With PET-OMAD-S (machine-learned potential), we obtain for anti-NiAs-type NbN (under 5 GPa) a volume of 10.3 Å³/atom. Experimentally, NbN (P63/mmc) at ambient pressure has a volume of 10.55 Å³/atom (diffraction).

With DFT-r2SCAN, we obtain for Lu2Ni3Si5 [Ibam] a volume of 14.4 Å³/atom.

Calculations on TaSi3Ge4 [Amm2] with DFT-PBE yield a volume of 23.2 Å³/atom.

Calculations on PbGe2SiO8 [P3m1] with MACE-MPA-0+D3(BJ) (machine-learned potential) yield a volume of 23.0 Å³/atom.

With PET-OMAD-S+D3(BJ) (machine-learned potential), we obtain for In2Al5PAs6 [Cm] a volume of 23.2 Å³/atom.

With PET-OMat-S (machine-learned potential), we obtain for MgZn2O3 [P3m1] (-0.75% equibiaxial strain in (0001)) a volume of 12.3 Å³/atom.

With PBE+U, we obtain for Sr2MoCrO6 [P-1] a volume of 12.5 Å³/atom.

Calculations on Ba2HgZnO4 [P4/mmm] with MACE-MPA-0 (machine-learned potential) yield a volume of 19.4 Å³/atom.

With PET-OMat-S (machine-learned potential), we obtain for delta-TiH2 [Fm-3m] a volume of 7.2 Å³/atom. Measurements on TiH2 (Fm-3m) find a volume of 7.42 Å³/atom (diffraction).

Calculations on IrCo2Pt [I-4m2] (+0.5% equibiaxial strain in (100)) with SevenNet-0 (machine-learned potential) yield a volume of 13.1 Å³/atom.

Calculations on ferroelectric orthorhombic HfO2 (+1.5% equibiaxial strain in (001)) with DFT-PBEsol yield a volume of 11.3 Å³/atom. In experiments on unstrained HfO2 (P21/c), the volume is 11.53 Å³/atom (diffraction).

Calculations on As3Ga3N4Sb2 [P3m1] (under 1 GPa) with rVV10 yield a volume of 17.8 Å³/atom.

Calculations on Al6P2As3Sb [Cm] (+1.6% uniaxial strain along [001]) with DFT-r2SCAN yield a volume of 23.3 Å³/atom.

With PET-OMat-S (machine-learned potential), we obtain for Ti3NiSi8 [Pm-3m] a volume of 16.4 Å³/atom.

Calculations on PtPb4 [P4/nbm] (under 1.5 GPa) with EAM (force field) (remark: doubtful: it relaxed to a cell whose proportions differ from the given one's by over 8%) yield a volume of 28.1 Å³/atom. Experiment gives PtPb4 (P4/nbm) at ambient pressure a volume of 26.55 Å³/atom (diffraction).

Calculations on cubic PbTiO3 (under 16 GPa) with DFT-r2SCAN yield a volume of 11.4 Å³/atom. Experimentally, PbTiO3 (P4mm) at ambient pressure has a volume of 12.62 Å³/atom (298 K, diffraction).